crystal & symmetry & experiment & theory & net magnetic moment μ [μB per atom] \\
\hline
FeCoPdNi & Pmmm, #47 & Fe0.25Co0.25Ni0.25Pd0.25 (alloy, Fm-3m): saturation moment per atom = 1.458 μB (50 K, isothermal magnetization curve) & PW91 & 1.4 \\
IrNiCu$_2$ & P3m1, #156 & - & PBEsol & 0.2 \\
FeCoNi & I4mm & Fe0.3333Co0.3333Ni0.3333 (alloy, Fm-3m): saturation moment per atom = 1.7 μB (5 K, SQUID magnetometry) & PBE & 1.6 \\